Crystal & Symmetry & Functional & Average volume per atom [A^3/atom] & lab value \\
\hline
rhombohedral AgMgVO$_4$ & R$\bar{3}$ & DFT (r2SCAN) & 13.8 & - \\
trigonal Bi$_2$C$_{40}$(CO$_3$)$_3$ & P321 & r2SCAN+rVV10 & 9.7 & - \\
TaRhGe & F-43m & DFT (r2SCAN) & 17.4 & - \\
monoclinic Mg$_2$SiS$_4$ & Pc & DFT (r2SCAN) & 22.4 & - \\
K3AuO & Pm-3m & DFT (r2SCAN) & 28.5 & volume = 28.78 Å³/atom (diffraction) \\
hexagonal NaMg$_6$Zn$_6$ & P6/mmm & DFT (r2SCAN) & 18.5 & - \\
monoclinic Rh$_2$BeAl & P2$_1$ & DFT (r2SCAN) & 12.5 & - \\
KHg4F5 & I4/mmm & DFT (r2SCAN) & 18.3 & - \\
NaTaCrH6 & F-43m & DFT-PBE & 7.3 & - \\
hexagonal Ca$_2$Co$_3$Ni$_3$B$_4$ & P6/mmm & DFT (r2SCAN) & 10.8 & - \\
triclinic Li$_5$V$_3$Te$_7$O$_{30}$ & P1 & DFT (r2SCAN) & 12.4 & - \\
AgTe3 & Im-3m & r2SCAN+rVV10 & 28.0 & AgTe3 (R3m): volume = 28.44 Å³/atom (diffraction) \\
tetragonal BaAg$_2$SiS$_4$ & I$\bar{4}$2m & r2SCAN+rVV10 & 22.6 & - \\
KMnAs & P4/nmm & DFT-PBE & 24.7 & - \\
tetragonal BaCuHSe & P4/nmm & r2SCAN+rVV10 & 19.9 & - \\
orthorhombic Na$_2$TiO$_3$ & Cmc2$_1$ & DFT (r2SCAN) & 14.4 & - \\
orthorhombic TlU$_2$Se$_6$ & Immm & DFT (r2SCAN) & 27.8 & volume = 26.97 Å³/atom (100 K, diffraction) \\
trigonal LiAgPdI$_6$ & P312 & r2SCAN+rVV10 & 33.0 & - \\
monoclinic Cr$_2$F$_5$ & C2/c & r2SCAN+U+rVV10 & 12.4 & volume = 12.87 Å³/atom (diffraction) \\
β-Lu$_2$Si$_2$O$_7$ & - & DFT (r2SCAN) & 12.6 & volume = 12.51 Å³/atom (293 K, diffraction) \\
monoclinic Mn$_2$Cl$_5$ & Cc & r2SCAN+U+rVV10 & 22.9 & - \\
orthorhombic SbBO$_3$ & Pna2$_1$ & r2SCAN+D4 & 13.6 & - \\
rhombohedral Li$_5$Pt$_3$ & R$\bar{3}$m & DFT (r2SCAN) & 13.3 & - \\
hexagonal Fe$_3$Co$_3$As$_2$S & P$\bar{6}$2m & DFT-PBE & 11.8 & - \\
monoclinic NaCaMn$_2$O$_4$ & C2/m & DFT (r2SCAN) & 11.4 & - \\
Ca3CuO2F4 & P4/mmm & DFT (r2SCAN) & 12.7 & - \\
SrNi2Pd3 & P6/mmm & DFT (r2SCAN) & 17.0 & - \\
rhombohedral Ag$_3$AuO$_2$ & R$\bar{3}$m & r2SCAN+rVV10 & 29.5 & - \\
TaMoN2 & P63/mmc & DFT (r2SCAN) & 10.4 & - \\
rhombohedral HfTaN$_3$ & R3c & DFT (r2SCAN) & 12.0 & - \\
YPtZn2 & Cmcm & DFT (r2SCAN) & 18.2 & - \\
SnP2S6 & R3 & DFT (r2SCAN) & 24.0 & - \\